Calculated properties

[SevenNet-l3i5 (machine-learned potential)] AlN in Fm-3m, +1% uniaxial strain along [111]: volume per atom = 8 Å³/atom [measured: unstrained AlN (P63mc): volume 10.43 Å³/atom (diffraction)]
[LAK] ordered Ga0.5In0.5N in P4/mmm: volume per atom = 11 Å³/atom
[PET-MAD-S 1.6+D3(BJ) (machine-learned potential)] TiSi2O6 in C2, -1.6% equibiaxial strain in (001): volume per atom = 14 Å³/atom
[PBE] CuPt-ordered InGaAs2 in R3m: volume per atom = 27 Å³/atom
[PBEsol] Zn3Mn in P4/mmm: volume per atom = 13 Å³/atom [measured: Zn3Mn (Pm-3m): volume 14.38 Å³/atom (diffraction)]
[SevenNet-0 (machine-learned potential)] VMnP2Br2 in Pm: volume per atom = 19 Å³/atom
[r2SCAN] YScO3 (yttrium orthoscandate) in P3m1: volume per atom = 12 Å³/atom
[rVV10] NiBiSe3 in C2/m, 4.5 GPa: volume per atom = 23 Å³/atom
[LDA] Mn3Al in Fm-3m (remark: not the ground state; doubtful): volume per atom = 11 Å³/atom
[PBE] rutile germanium(IV) oxide in P4_2/mnm: volume per atom = 10 Å³/atom [measured: volume 9.22 Å³/atom (diffraction)]
[MACE-MPA-0 (machine-learned potential)] Ni3Si (trinickel silicide) in Pm-3m: volume per atom = 11 Å³/atom
[PET-MAD-S 1.6 (machine-learned potential)] MoSnCu6S8 in Pm: volume per atom = 19 Å³/atom
[MACE-MPA-0 (machine-learned potential)] Ni3PtTi4Si4 in Pm: volume per atom = 14 Å³/atom
[PBEsol] Li2MoO4 (lithium orthomolybdate) in Fd-3m: volume per atom = 11 Å³/atom [measured: Li2MoO4 (R-3): volume 13.49 Å³/atom (150 K, diffraction)]
[rigid-ion Morse (force field)] SnGeO4 in Cmmm, +3% biaxial strain in the (010) plane: volume per atom = 11 Å³/atom
[LDA] Al2In2N3As in Cm: volume per atom = 15 Å³/atom
[LDA] InBN2 in P-6m2: volume per atom = 16 Å³/atom
[PET-OMat-S (machine-learned potential)] pyrargyrite silver orthothioantimonite, 1 GPa: volume per atom = 23 Å³/atom [measured: Ag3SbS3 (R3c) at ambient pressure: volume 21.91 Å³/atom (diffraction)]
[rigid-ion Morse (force field)] monoclinic zirconium(IV) oxide in P2_1/c, uniaxially strained by -1% along [001]: volume per atom = 12 Å³/atom [measured: unstrained ZrO2 (P21/c): volume 11.73 Å³/atom (298 K, diffraction)]
[PBEsol] IrFe in R-3m, +1.5% equibiaxial strain in (0001): volume per atom = 13 Å³/atom
[r2SCAN] In2GaAlS6 in P-6m2, at 1.5 GPa: volume per atom = 21 Å³/atom
[PBEsol] ordered Na0.5Li0.5FeBi in P4mm: volume per atom = 21 Å³/atom
[PBE] AlGaP2 in P-4m2: volume per atom = 21 Å³/atom
[PET-MAD-S 1.6 (machine-learned potential)] PdTiZr2Si4 in Pm, -1.2% equibiaxial strain in (001): volume per atom = 16 Å³/atom
[PET-OMAD-S (machine-learned potential)] GaBN2 in P3m1: volume per atom = 9 Å³/atom
[PBEsol] ordered Sc0.6In0.4N in I4/mmm, +2% equibiaxial strain in (001): volume per atom = 12 Å³/atom
[PBE] SnHfSe4 in Cmmm: volume per atom = 27 Å³/atom
[PBE+D3(BJ)] ReMo3S8 in P-6m2, 1 GPa: volume per atom = 17 Å³/atom
[PBEsol] NiPt3Ge2Si2 in Pm: volume per atom = 15 Å³/atom
[PBEsol] Ti2WHfSi4 in Pm: volume per atom = 15 Å³/atom
[PET-MAD-S 1.6 (machine-learned potential)] ordered IrGe0.5Si0.5 in P2_1: volume per atom = 14 Å³/atom
[PBEsol+U] chalcopyrite zinc silicon diarsenide, -2% equibiaxial strain in (100): volume per atom = 21 Å³/atom